C3H2F6O4S2 (P21): theory against experiment

Volume
- calculated, rVV10: 12.4 Å³/atom
- calculated, HSE06+D3: 12.73 Å³/atom
- calculated, r²SCAN+D3(BJ): 12.37 Å³/atom
- calculated, MACE-MPA-0+D3(BJ) (machine-learned potential): 13.59 Å³/atom
- measured: 13.13 Å³/atom (294 K, diffraction)